Simulation summary

| Formula | Space group | Case | Method | Remark | Top optical phonon [cm-1] | experiment |
|---|---|---|---|---|---|---|
| trigonal ScInGa<sub>2</sub>O<sub>6</sub> | P3m1 | at a pressure of 6 GPa | PBEsol | without LO-TO splitting | 743 | - |
| rhombohedral NaNbS<sub>3</sub> | R3c | - | PBEsol | without LO-TO splitting | 459 | - |
| rhombohedral SiGe | R-3m | +1% equibiaxial strain in (0001) | PBE | without LO-TO splitting | 455 | Si0.5Ge0.5 (diamond-type random alloy, Fd-3m): highest zone-centre phonon 490 cm⁻¹ (film, 300 K, Raman scattering) |
| SnVGe2 | Pmm2 | - | PBEsol | without LO-TO splitting | 327 | - |